DFT results

Experimentally, NaH (Fm-3m) has a volume of 14.53 Å³/atom (diffraction). When NaH in Fm-3m is calculated with HSEsol, the mean atomic volume is 13.6 Å³ per atom.

Measurements on Co2Hf (Fd-3m) find a volume of 13.68 Å³/atom (diffraction). We ran rev-vdW-DF2 on C15 Co2Hf in Fd-3m and found that its mean atomic volume is 13.2 Å³ per atom.

In experiments on NaSb (P21/c), the volume is 29.80 Å³/atom (diffraction). When NaSb in P21/c is calculated with r²SCAN+D4, the mean atomic volume is 29.4 Å³ per atom.

When In4Te3 (Pnnm) is measured, the volume is 31.62 Å³/atom (diffraction). We ran PBE0 on In4Te3 in Pnnm and found that its mean atomic volume is 33.3 Å³ per atom.

In the lab, Si3N4 (P63/m) shows a volume of 10.39 Å³/atom (150 K, diffraction). When gamma-Si3N4 in Fd-3m is calculated with AM05, the mean atomic volume is 8.3 Å³ per atom.

In the lab, H3O6RbSe2 (P212121) shows a volume of 13.74 Å³/atom (diffraction). We ran optB88-vdW on H3O6RbSe2 in P212121 and found that its mean atomic volume is 13.6 Å³ per atom.

In experiments on KZn4(BO3)3 (P2/c), the volume is 12.70 Å³/atom (diffraction). We ran r²SCAN+D4 on KZn4(BO3)3 in P2/c and found that its mean atomic volume is 12.4 Å³ per atom.

When honeycomb IrLi2O3 is calculated with revPBE+D3, the mean atomic volume is 8.8 Å³ per atom.

When C15 Al2Gd is calculated with HSE06+D3, the mean atomic volume is 19.4 Å³ per atom.

When SrAl2O4 (P21) is measured, the volume is 13.71 Å³/atom (diffraction). When SrAl2O4 in P21 is calculated with B3LYP, the mean atomic volume is 14.1 Å³ per atom.

As measured, Ni3S2 (R32) has a volume of 13.60 Å³/atom (diffraction). We ran r²SCAN+D3 on Ni3S2 in R32 and found that its mean atomic volume is 12.9 Å³ per atom.

We ran HSEsol on Co3Nb in P63mc and found that its mean atomic volume is 12.7 Å³ per atom.